osbornite (TiN) by DFT-PBE → average volume per atom 9.6 A^3/atom [measured: volume = 9.49 Å³/atom (diffraction)]